{"compound": "HfTa2N", "space_group": "P4/nmm", "method": "the Boltzmann equation for a metal (r2SCAN, scaled by Ziman's formula, with PBEsol's spin-orbit correction)", "electrical resistivity due to phonon scattering at 77 K in the Ziman approximation, using r2SCAN with any correction for spin-orbit interaction [uOhm cm]": 6.62}
{"compound": "Cu2CdSiSe2S2", "space_group": "#5", "method": "r²SCAN", "κL along a at room temperature (BTE, r2SCAN) [W/m·K]": 3.05, "κL along b at room temperature (r2SCAN, phonon BTE) [W/m·K]": 3.37, "r2SCAN BTE lattice thermal conductivity along c at room temperature [W/m·K]": 3.53, "MFP below which phonons contribute 50% of κ_lat at room temperature (r²SCAN, BTE) [nm]": 123.7, "lattice contribution to the thermal conductivity at room temperature (directional average, single isotope per element, r2SCAN + BTE) [W/m·K]": 3.31, "r2SCAN BTE 4ph share of heat-carrying phonon scattering at room temperature [%]": 15.1}
{"compound": "cesium strontium bromide", "space_group": "#62", "system": "carriers: electrons", "method": "full matrix elements in PBEsol, on HSE06's bands", "electron mobility calculated with full electron–phonon matrix elements [cm²/Vs]": 25}
{"compound": "PbBi2O5", "space_group": "#62", "method": "r2SCAN+rVV10", "ΔEf [eV atom⁻¹]": -1.16}
{"compound": "Sr4Bi2O", "space_group": "I4mm", "method": "r²SCAN", "modulus of elasticity in shear [GPa]": 26, "Young's modulus [GPa]": 64}
{"compound": "AgAsSe2", "space_group": "R-3m", "method": "r2SCAN+rVV10", "bulk modulus K [GPa]": 76}
{"compound": "In11Se16", "space_group": "#115", "method": "r²SCAN", "avg. imaginary dielectric constant from band-to-band transitions (800–2500 nm)": 1.3, "⟨σ_abs⟩/V over the 700–1350 nm band for a small sphere in H₂O [μm² per μm³]": 0.7, "⟨σ_abs⟩/V over the 400–700 nm band for a small sphere in H₂O [μm² per μm³]": 4.1}
{"compound": "Sc3TiO6", "space_group": "#148", "method": "r²SCAN", "ΔEf [eV atom⁻¹]": -3.66}
{"compound": "calcite-type indium borate", "system": "gap: HSE06, wavelength: 589, thickness: 500", "lab value": "refractive index = 1.8488 (in the basal plane, minimum-deviation prism)", "method": "r2SCAN with independent particles and HSE06's gap, at long wavelengths", "static refractive index in the independent-particle approximation": 1.789, "IPA birefringence Δn(0) in the static limit": 0.078}
{"compound": "La5Ni2Cu5", "space_group": "#12", "method": "r²SCAN", "volumetric mass density [g/cm³]": 6.96, "energy relative to the most stable decomposition products [meV per atom]": 45, "energy of cohesion [eV atom⁻¹]": 4.20, "DOS at the Fermi level [per eV per atom]": 0.75}
{"compound": "Mg2Au", "space_group": "#140", "method": "Ziman's formula (on r2SCAN's electron-phonon coupling, with PBEsol's spin-orbit correction)", "temperature coefficient of the phonon-limited resistivity at room temperature (r2SCAN, with any spin-orbit correction) [% per K]": 0.357}
{"compound": "alpha-zinc orthovanadate", "method": "strained cells' levels (r2SCAN, without spin-orbit coupling)", "CBM deformation potential E_def [eV]": 1.0}